Computed values

HgAs₂ in C2/m by r2SCAN+D4 → shear modulus 18 GPa, Young's modulus 47 GPa
HgTmCsS₃ in Cmcm by r2SCAN+rVV10 → shear modulus 21 GPa, Young's modulus 51 GPa
Nb₃Sc₂Si₃ in Amm2 by r2SCAN+rVV10 → shear modulus 94 GPa, Young's modulus 234 GPa
Ni₂B in I4/mcm by r2SCAN+rVV10 → shear modulus 117 GPa, Young's modulus 308 GPa
beta-Y₂Si₂O₇ by r2SCAN → shear modulus 62 GPa, Young's modulus 164 GPa; vs lab value: shear modulus 65 GPa, Young's modulus 188 GPa (beta (type C), ceramic, 300 K, nanoindentation)
FeMo₇P₁₆O₅₆ in P1̄ by r2SCAN+U → shear modulus 49 GPa, Young's modulus 116 GPa
IrMn₃Hf₂ in R3̄m by r2SCAN → shear modulus 89 GPa, Young's modulus 219 GPa
CuScGe in P6̄2m by r2SCAN → shear modulus 76 GPa, Young's modulus 186 GPa
Sn₃Sr in R3̄m by PBEsol → shear modulus 19 GPa, Young's modulus 50 GPa
CoIr2 in Immm by r2SCAN → shear modulus 169 GPa, Young's modulus 428 GPa
Ni₅Li₃O₁₀ in P1 by r2SCAN+U → shear modulus 62 GPa, Young's modulus 157 GPa
VTi₃C₄ in Cmmm by r2SCAN → shear modulus 207 GPa, Young's modulus 498 GPa
Al₄CdSb₄Te in R3m by r2SCAN → shear modulus 28 GPa, Young's modulus 71 GPa
Rb₂SnO₆H₆ in R3̄ by r2SCAN+rVV10 → shear modulus 15 GPa, Young's modulus 41 GPa
pyrite-type FeTe₂ in Pa3̄ by PBEsol → shear modulus 89 GPa, Young's modulus 213 GPa
Ni₅O₈ in R3̄m by r2SCAN+U → shear modulus 75 GPa, Young's modulus 189 GPa
NiCuS₂ in Cmc2₁ by r2SCAN+rVV10 → shear modulus 19 GPa, Young's modulus 53 GPa
alpha-GeTe in R3m by r2SCAN+rVV10 → shear modulus 29 GPa, Young's modulus 68 GPa; vs lab value: shear modulus 23.4 GPa (ultrasonic pulse-echo time of flight), Young's modulus 50.9 GPa (resonant ultrasound spectroscopy at room temperature)
Mn₂O₄B in P2₁/c by r2SCAN+U → shear modulus 55 GPa, Young's modulus 145 GPa
ZnCu₁₅La₁₆Sb₃₂ in I4̄2m by r2SCAN → shear modulus 32 GPa, Young's modulus 83 GPa
SrAs₂S₄ in P1 by r2SCAN → shear modulus 10 GPa, Young's modulus 25 GPa
Cu₄Pd₃Mn in Immm by r2SCAN → shear modulus 58 GPa, Young's modulus 154 GPa
Al₃VHf₂ in R3̄m by r2SCAN → shear modulus 104 GPa, Young's modulus 245 GPa
MgGa2Al in Pnma by r2SCAN+rVV10 → shear modulus 27 GPa, Young's modulus 72 GPa